DFT results

| Crystal | Space group | observed | Method | Volume per atom [Å³ per atom] |
|---|---|---|---|---|
| rhombohedral BaLa2Ni | No. 160 | - | r2SCAN | 38.8 |
| triclinic KPbO2 | No. 2 | volume = 17.58 Å³/atom (diffraction) | r2SCAN | 17.7 |
| Pd3AuB | C2/m | - | r2SCAN | 14.3 |
| tetragonal YScSn | No. 139 | - | r2SCAN | 26.6 |
| monoclinic Zn2Se3O8 | No. 15 | - | r2SCAN | 14.6 |
| monoclinic Gd3Al4AmO12 | No. 6 | - | r2SCAN | 10.4 |
| Li2HfZrRh2Ge2 | P-4m2 | - | r2SCAN | 14.9 |
| Ba3Mg8Zn | R3m | - | r2SCAN | 31.3 |
| tetragonal LaRh2As2 | No. 139 | - | r2SCAN | 19.1 |
| SrCoZn3 | Pm-3m | - | r2SCAN | 19.9 |
| monoclinic Ga8Al3 | No. 12 | - | r2SCAN | 17.1 |
| rhombohedral Ti2GaN | No. 166 | - | r2SCAN | 12.9 |
| rhombohedral TlH3F4 | No. 167 | - | r2SCAN | 13.0 |
| Ca8NiAu2 | C2/m | - | r2SCAN | 33.6 |
| tetragonal LuU2N2Se3 | No. 139 | - | r2SCAN | 20.6 |
| Y2NiIr3Si4 | P-4m2 | - | r2SCAN | 16.3 |
| monoclinic Li4PbMnO6 | No. 5 | - | r²SCAN+U | 9.7 |
| cubic ZrFe4Sn | No. 216 | - | r2SCAN | 15.0 |
| tetragonal C8H9F8N4NiSb | No. 129 | - | r²SCAN+rVV10 | 9.8 |
| trigonal ordered Mg0.5Hg0.5S | No. 156 | - | r2SCAN | 21.6 |
| monoclinic CsInCl2 | No. 12 | - | r²SCAN+rVV10 | 35.4 |
| triclinic Np6PuO12 | No. 2 | - | r²SCAN+U | 15.5 |
| TiCo8 | I4/mmm | - | r2SCAN | 11.2 |
| tetragonal V3CoNi12 | No. 123 | - | r2SCAN | 10.9 |
| monoclinic Mg3Pt2Ga4 | No. 12 | - | r2SCAN | 16.8 |
| CoTiSe4 | P2/m | - | r²SCAN+rVV10 | 20.4 |
| monoclinic CaH3SBr3 | No. 8 | - | r²SCAN+rVV10 | 21.5 |
| C28H18Cl6 | P-1 | - | r²SCAN+rVV10 | 11.4 |
| monoclinic RbTl(CO3)2 | No. 15 | - | r2SCAN | 13.9 |
| CdSn2O2IBr | Cm | - | r²SCAN+rVV10 | 23.7 |
| tetragonal ScTi3Rh4 | No. 123 | - | r2SCAN | 15.2 |
| monoclinic Ti3Zn4Ga2 | No. 12 | - | r2SCAN | 15.0 |